r2SCAN+rVV10 gives TlHg2SbTe4 (space group R-3m) a volume of 34 Å³ per atom.

r2SCAN+rVV10 gives Cs3Rb2Na3Br8 (space group Pmmm) a volume of 36 Å³ per atom.

r2SCAN+rVV10 gives ZrBrCl (space group R3m) a volume of 23 Å³ per atom.

r2SCAN+U predicts that Fe2VO5 (space group Cmc21) has a volume of 11 Å³ per atom.

PBE gives KMnSe2 (space group C2/c) a volume of 30 Å³ per atom.

PBE predicts that Ba3Dy4O9 (space group R32) has a volume of 17 Å³ per atom. Experiment gives Ba3Dy4O9 (R3) a volume of 17.13 Å³/atom (diffraction).

r2SCAN gives Li2SrGe2 (space group I4/mmm) a volume of 22 Å³ per atom.

r2SCAN+D3 gives Ti2PBr2 (space group R-3m) a volume of 21 Å³ per atom.

r2SCAN+U predicts that Rb2AgMnF6 (space group I4/mmm) has a volume of 16 Å³ per atom.

PBE gives Li2HgB2 (space group P-6m2) a volume of 13 Å³ per atom.

r2SCAN+rVV10 predicts that Ba2Ge (space group Pnma) has a volume of 38 Å³ per atom. In the lab, Ba2Ge (Pnma) shows a volume of 38.42 Å³/atom (diffraction).

r2SCAN+rVV10 predicts that Na2Ga2SnS6 (space group I-42d) has a volume of 24 Å³ per atom.